Simulation summary

Compound, Space group, Case, Theory, Remark, Theoretical energy band gap [eV], experimental value
Ba2 O10 W3, C2/m, -, HSE06, -, 0.00, -
Ge5 Ir4, P-4c2, -, HSE06, -, 0.43, -
Ge1 S4 Tl4, Cc, -, HSE06, -, 2.44, Ge1 S4 Tl4 (phase not stated): band gap = 2.1 eV
LuYO3, Pnma, -, HSE06, -, 6.11, -
Cl6 Ta1 Te2, P-1, -, HSE06, -, 1.26, -
Ga2 Ge1 Te1, I-42d, start: r²SCAN, GW (G₀W₀@r2SCAN), -, 1.18, -
As4 Cd7 Cr1 P12 Si8, P1, -, r2SCANh, -, 1.49, -
B6 Ga1 O18 Sc1 Sr6, R-3, -, HSE06, -, 6.73, -
Ca2Au3As, Cmce, -, r²SCAN, -, 0.00, -
Ga2 Se2 Te1, Cc, -, r2SCAN+rVV10, -, 0.74, -
In2 Sn1 Te1, I-42d, -, HSE06, -, 0.22, -
1T-TiTe2, P-3m1, -, optB88-vdW, -, 0.00, "band gap = 0 eV (metallic, no gap)"
N6 Ta2 W3, P6_3/mcm, -, r²SCAN, -, 0.00, -
tetradymite-type Bi2TeSe2, -, -, rev-vdW-DF2, -, 0.54, "Bi2TeSe2 (alloy, R-3m): band gap = 0.25 eV (ARPES at 10-80 K)"
Hf1 O4 Pb1, I4_1/a, -, HSE06, -, 2.90, -
Sc4TiN5, I4/mmm, -, r2SCAN+rVV10, -, 0.00, -
La3BiO6, Cmcm, -, an optimally tuned hybrid with spin-orbit coupling, -, 4.84, -
chalcopyrite AgInSe2, I-42d, -, HSE06, -, 0.92, "band gap = 1.24 eV (chalcopyrite, 300 K)"
Be26 Fe1 Se27, F-43m, -, HSE06, -, 2.98, -
Ba2ZnO3, Pnma, -, r²SCAN, -, 3.03, -
BiCuO2, P21/m, -, an optimally tuned hybrid with spin-orbit coupling, -, 2.01, -
Ag1 Al1 Se4 Si1, I-4, -, r2SCAN+rVV10, -, 2.37, -
Cu3PSe4, Pmn21, -, HSE06, -, 1.09, band gap = 1.35 eV (optical band gap)
RbAsH2, Pmmn, -, HSE06, -, 2.49, -
B6 Ba6 Cr1 O18 Sc1, R-3, -, HSE06, -, 5.38, -
Pt5 Tm3, Cmcm, -, r²SCAN, 4f levels left out, 0.00, -
ordered Cd0.5Zn0.5GeSb2, I-4, -, HSE06, -, 0.33, -
Ag20 Au15 Ti1, Pmm2, -, r²SCAN, -, 0.00, -
Pb1 Tb5 Te4, I4/m, -, r2SCAN+rVV10, 4f levels left out, 0.00, -
Ge2 Re1, Pnma, -, HSE06, -, 0.00, -
CaFe2I8, P-3m1, -, HSE06, -, 2.21, -
Cu1 Na1 Se3 Zr1, Cmcm, -, HSE06, -, 0.93, "Cu1 Na1 Se3 Zr1 (Pnma): optical gap = 1.0 eV (at an unstated temperature, by diffuse reflectance, on a powder)"